DFT results

Compound & Symmetry & System & Method & Remark & Result & observed \\
\hline
TiMoN2 & P63/mmc & temperature: 300 & Boltzmann equation in r2SCAN & without scattering by electrons; metallic, and in good metals electrons carry most of the heat; the lattice part leaves out scattering by electrons, so may be too high & isotropic average of the lattice thermal conductivity at 300 K at the r2SCAN level 7.05 W/mK; κ_lat along the lowest-conductivity axis (T = 300 K, BTE, r²SCAN) 5.57 W/mK; anisotropy factor κ_lat(max)/κ_lat(min) at T = 300 K from the BTE with the r2SCAN meta-GGA 1.40 & - \\
Ba3ThSe7 & Imm2 & - & Boltzmann equation in r2SCAN+rVV10 & - & proportion of κL due to wave-like phonon tunnelling at 300 K (Boltzmann equation, r2SCAN) 8.38 %; anisotropy factor κ_lat(max)/κ_lat(min) at T = 300 K from the BTE with the r2SCAN meta-GGA 1.34; κ_lat along the lowest-conductivity axis (T = 300 K, BTE, r²SCAN) 1.32 W/mK; mean relative phonon linewidth at 300 K (BTE, r2SCAN) 1.88 %; average κL at 300 K (BTE, r2SCAN) 1.50 W/mK & - \\
NdIr2P2 & P4/nmm & - & r2SCAN meta-GGA & 4f moments left out & net spin moment 0.00 Bohr magnetons per atom & - \\
Zn3InAlO6 & R3m & - & HSE06 hybrid DFT & - & net spin moment 0.00 Bohr magnetons per atom & - \\
SrAuGa & Imm2 & - & r2SCAN meta-GGA & - & G 23 GPa; Young's modulus 60 GPa & - \\
Mg2CdZnO4 & I-42m & - & HSE06 hybrid DFT & - & formation energy -1.97 eV/atom & - \\
KCuZrS3 & Cmcm & - & DD-RSH-CAM with spin-orbit coupling & - & computed band gap Eg 1.90 eV & band gap = 1.4 eV (powder, diffuse reflectance) \\
NaSrP & P-62m & - & r2SCAN meta-GGA & - & mean atomic volume 25.3 Å³ per atom & - \\
IrSbTe & P213 & - & HSE06 hybrid DFT & - & HSE06 lattice thermal conductivity in the a direction at 300 K from the phonon BTE 22.44 W/mK; κL along b at 300 K (BTE, HSE06) 22.44 W/mK; phonon thermal conductivity along c at 300 K from Boltzmann transport calculations with the HSE06 hybrid functional 22.44 W/mK; κ-weighted median phonon MFP (HSE06, BTE, 300 K) 92.0 nm; mean lattice contribution to the thermal conductivity at 300 K with all elements monoisotopic (Boltzmann equation, HSE06) 23.43 W/mK; Γ_4ph/Γ_total of heat-carrying modes (300 K, BTE, HSE06) 3.5 % & - \\
In3AlO6 & R-3 & - & r2SCAN meta-GGA & - & lattice contribution to the thermal conductivity at 300 K, maximized over direction (Boltzmann equation, r2SCAN functional) 13.59 W/mK & - \\
Sn2S & Cmcm & (010) surface & r2SCAN+rVV10 & - & E_vac − EF 5.67 eV & - \\
CuTaS3 & Pnma & - & Boltzmann equation in r2SCAN & - & proportion of κL due to wave-like phonon tunnelling at 300 K (Boltzmann equation, r2SCAN) 1.28 %; anisotropy factor κ_lat(max)/κ_lat(min) at T = 300 K from the BTE with the r2SCAN meta-GGA 3.95; κ_lat along the lowest-conductivity axis (T = 300 K, BTE, r²SCAN) 3.82 W/mK; mean relative phonon linewidth at 300 K (BTE, r2SCAN) 1.79 %; isotropic average of the lattice thermal conductivity at 300 K at the r2SCAN level 7.62 W/mK & - \\